{"formula": "LuFe2Si2", "sg": "I4/mmm", "xc": "DFT-r2SCAN", "shear modulus [GPa]": 69.6, "Young's modulus [GPa]": 178}
{"formula": "LiGa2IBr6", "sg": "C2", "xc": "r2SCAN+rVV10", "shear modulus [GPa]": 3, "Young's modulus [GPa]": 8.1}
{"formula": "V3O2N2H", "sg": "P-6m2", "xc": "DFT-PBE", "shear modulus [GPa]": 129, "Young's modulus [GPa]": 336}
{"formula": "Lu2Pd2Pb", "sg": "P4/mbm", "xc": "DFT-r2SCAN", "shear modulus [GPa]": 31.2, "Young's modulus [GPa]": 84.4}
{"formula": "C15 HfNi2", "xc": "DFT-r2SCAN", "shear modulus [GPa]": 95, "Young's modulus [GPa]": 245}
{"formula": "Rb5Au4O8F", "sg": "Pmmm", "xc": "DFT-r2SCAN", "shear modulus [GPa]": 25, "Young's modulus [GPa]": 64}
{"formula": "full-Heusler ScCo2Ge", "xc": "DFT-r2SCAN", "shear modulus [GPa]": 87.5, "Young's modulus [GPa]": 219}
{"formula": "cubic double perovskite strontium chromium rhenium oxide", "xc": "DFT-r2SCAN", "shear modulus [GPa]": 98, "Young's modulus [GPa]": 250}
{"formula": "LiMgB", "sg": "P63/mmc", "xc": "DFT-r2SCAN", "shear modulus [GPa]": 32, "Young's modulus [GPa]": 77}
{"formula": "NiAs-type CoSb", "sg": "P63/mmc", "xc": "DFT-r2SCAN", "shear modulus [GPa]": 77, "Young's modulus [GPa]": 196}
{"formula": "Ho2CoPa4O14", "sg": "C2/m", "xc": "r2SCAN+U", "shear modulus [GPa]": 75, "Young's modulus [GPa]": 201}
{"formula": "VFe", "sg": "Cmmm", "xc": "DFT-r2SCAN", "shear modulus [GPa]": 87, "Young's modulus [GPa]": 224, "experiment": "VFe (Pm-3m): shear modulus 65.6 GPa (ultrasonic pulse-echo)"}
{"formula": "HfRuP", "sg": "P-62m", "xc": "DFT-r2SCAN", "shear modulus [GPa]": 100, "Young's modulus [GPa]": 263}
{"formula": "CaMo2B6", "sg": "P6/mmm", "xc": "DFT-PBE", "shear modulus [GPa]": 156.2, "Young's modulus [GPa]": 377}
{"formula": "double perovskite Rb2NaBiF6", "xc": "DFT-PBE", "shear modulus [GPa]": 15.6, "Young's modulus [GPa]": 40}
{"formula": "YAu5", "sg": "F-43m", "xc": "DFT-r2SCAN", "shear modulus [GPa]": 28, "Young's modulus [GPa]": 79}